Simulation summary

1. 2H-SiC, -3% uniaxial strain along [0001]: DFT-r2SCAN volume 10.1 Å³ per atom [experimental value: unstrained SiC (P63mc): volume = 10.34 Å³/atom (diffraction)]
2. MgSc₂Ru (No. 123): vdW-DF3-opt2 volume 19.8 Å³ per atom
3. Cd4Al (Immm): optPBE-vdW volume 22.2 Å³ per atom
4. PbSnSSe (No. 160), at 1.5 GPa: DFT-PBEsol volume 25.4 Å³ per atom
5. Na₂HgSnS₄ (No. 82): SevenNet-0 (machine-learned potential) volume 28.0 Å³ per atom
6. ordered Hg₀.₂₅Zn₀.₇₅S₀.₇₅Se₀.₂₅ (No. 160): DFT-r2SCAN volume 21.8 Å³ per atom
7. AgNCO (No. 63), -0.8% biaxial strain in the (010) plane: DFT (LDA) (remark: doubtful: it relaxed to a cell whose proportions differ from the given one's by over 8%) volume 14.0 Å³ per atom
8. VNi₂Zn (No. 123): DFT-r2SCAN volume 11.6 Å³ per atom
9. Sc₂NiP (No. 38): r²SCAN+rVV10 volume 16.6 Å³ per atom
10. Cu₇Al (No. 225): GFN1-xTB (tight binding) volume 14.4 Å³ per atom
11. Al2SbBi (I-42d): DFT (LDA) volume 29.5 Å³ per atom
12. B₂PN (No. 160): PET-OMAD-S (machine-learned potential) volume 8.7 Å³ per atom